Simulation summary

At the PET-OMat-S (machine-learned potential) level, trigonal Au5Ag6In3 intermetallic (P3m1, no. 156) (-1.5% (0001) biaxial strain) shows a volume of 19.0 Å³ per atom.

Measurements on Ca2RuO4 (Pbca) find an ordered moment of 1.3 μB (for Ru, by neutron diffraction, on a powder). According to DFT-PBEsol, Ca2RuO4 (Cmce) has a density of states within about 0.4 eV of the Fermi level of 0.416 states/eV per atom, a spin polarisation near the Fermi level of -7.94 % and a largest spin moment on one atom of 0.816 μB.

At the PET-OMat-S (machine-learned potential) level, Co4Ge7Si (C2) (+1.5% uniaxial strain along [100]) shows an energy relative to the unstrained cell of 1.654 meV/atom and a uniaxial stress, positive in tension of 2.446 GPa.

At the rev-vdW-DF2 level, hexagonal Ga2SeS (P-6m2, no. 187) (-3.6% (0001) biaxial strain) shows a volume of 22.1 Å³ per atom.

At the PET-OMat-S (machine-learned potential) level, orthorhombic KBiHf2O6 (potassium bismuth hafnium oxide) (Pmm2, no. 25) shows a volume of 14.4 Å³ per atom.

At the DFT-PBEsol level, monoclinic SnSi2O6 (C2, no. 5) shows a theoretical band gap of 3.34 eV.

At the DFT-r2SCAN level, rhombohedral TaSiC2 (R3m, no. 160) shows a volume of 12.3 Å³ per atom.

At the DFT-PBEsol level, LaCoAsO (P4/nmm) (at 4 GPa) shows a volume of 16.1 Å³ per atom.

At the DFT-r2SCAN level, BaCaW2O8 (I-4) (at 5 GPa) shows a theoretical band gap of 4.71 eV.

Experiment gives CdSe (P63mc) a volume of 28.05 Å³/atom (diffraction). According to DFT-PBEsol, CdSe (P63/mmc) has a volume of 22.8 Å³ per atom.

At the DFT-r2SCAN level, monoclinic In4Te2SeS (Cm, no. 8) shows a hole mass (harmonic mean over directions) of 0.239 m_e.

According to DFT-PBEsol, monoclinic Y5InN6 (yttrium indium nitride) (P2/m, no. 10) has a lowest optical phonon at the zone centre (negative if imaginary) of 90.50 cm⁻¹.

According to DFT-PBEsol, tetragonal B2PN (P-4m2, no. 115) (-1.6% (001) biaxial strain) (remark: doubtful: the gap is so narrow that the bands may be inverted) has an electron effective mass of 0.21 electron masses.

At the PBE+D3(BJ) level, trigonal WTiS3Se (P3m1, no. 156) (remark: doubtful) shows a density of states within about 0.2 eV of the Fermi level of 0.277 states/eV per atom.

In the lab, LiNi0.5Mn1.5O4 (alloy, spinel) shows a saturation moment per atom of 0.469 μB (4.2 K). At the PBE+U level, rhombohedral Li2NiMn3O8 (lithium nickel manganese oxide) (R-3m, no. 166) shows a magnetic moment of 0.00 μB per atom.

At the DFT-r2SCAN level, Zr2CSn MAX phase (+0.8% strain applied along the [11-20] axis) shows a volume of 18.2 Å³ per atom.

At the DFT-r2SCAN level, omega-phase Nb shows a lowest optical phonon at the zone centre (negative if imaginary) of -165.2 cm⁻¹.

At the DFT-r2SCAN level, a sheet of W2SSe3 (+1% uniaxial strain in its plane, at right angles to a shortest lattice vector) (remark: doubtful) shows an ionization energy of 5.32 eV.

At the LDA+SOC level, trigonal CdZnSeTe (P3m1, no. 156) (lattice fixed to that of MgZnSeTe) shows a theoretical band gap of 0.35 eV.

According to DFT-PBEsol, orthorhombic Sn6S5Se (Amm2, no. 38) (pressurized to 1 GPa) has a lattice constant a of 12.14 Å, a lattice constant b of 4.045 Å, a lattice constant c of 11.22 Å, a density of 5.736 g/cm³ and a mean distance to the nearest neighbour of 2.611 Å.

Experiment gives ZnO (P63mc) a highest zone-centre phonon of 551.7 cm⁻¹ (single crystal, 10 K, inelastic neutron scattering). According to DFT-PBE, rock-salt ZnO (Fm-3m) (remark: without LO-TO splitting) has a highest zone-center phonon of 210 cm⁻¹.

At the DFT-r2SCAN level, a two-dimensional (2D) nanosheet of ZrTiS2Se2 (+1% uniaxial strain along the shortest lattice vector) shows an ionization energy of 5.89 eV.

At the DFT-HSE06 level, tetragonal Ba3ZrTi2O9 (barium zirconium titanium oxide) (P4/mmm, no. 123) shows a theoretical smallest direct gap of 3.384 eV.

According to HSE06@PBE, hexagonal InGaSSe (P-6m2, no. 187) (+1% (0001) biaxial strain) has a theoretical band gap of 1.08 eV.

At the PBE+D3(BJ) level, trigonal HfZr3Se8 (hafnium zirconium selenide) (P-3m1, no. 164) (+1.6% (0001) biaxial strain) shows a volume of 25.0 Å³ per atom.

According to HSE06@PBE, monoclinic RbAuBr4 (rubidium gold bromide) (P2_1/c, no. 14) has a theoretical smallest direct gap of 2.641 eV.

According to DFT-PBE, orthorhombic ZrSi2 (zirconium silicide) (Fddd, no. 70) (remark: without LO-TO splitting) has a highest zone-center phonon of 366 cm⁻¹.

At the DFT-PBE level, MgZn3O4 (P3m1) (-1% uniaxial strain along [0001]) shows an energy relative to the unstrained cell of 0.544 meV/atom and a uniaxial stress, positive in tension of -1.271 GPa.

As measured, ZrSiO4 (phase not stated) has a density of 4.7 g/cm³. At the DFT-r2SCAN level, ZrSiO4 (Pmma) shows a density of 2.203 g/cm³, a mean distance to the nearest neighbour of 1.723 Å, a lattice constant a of 5.532 Å, a lattice constant b of 5.940 Å, a lattice constant c of 8.409 Å and a mean distance from the Zr site to its 4 nearest neighbours of 1.945 Å.

According to DFT-PBEsol, monoclinic Hf3Zr3O2 (hafnium zirconium oxide) (C2, no. 5) (+1% (001) biaxial strain) has a lattice constant a of 9.700 Å, a lattice constant b of 5.603 Å, a lattice constant c of 5.079 Å, a density of 10.12 g/cm³, a mean distance to the nearest neighbour of 2.236 Å and a shortest distance from O to its first shell of neighbours of 2.223 Å.

According to RPBE, cubic SrCaTi2O6 (strontium calcium titanium oxide) (Fm-3m, no. 225) has a volume of 12.3 Å³ per atom.

Experiment gives HgS (P3221) a highest zone-centre phonon of 342 cm⁻¹ (Raman and infrared spectroscopy). According to PBEsol+D3(BJ), alpha-HgS (remark: without LO-TO splitting) has a highest zone-center phonon of 311 cm⁻¹.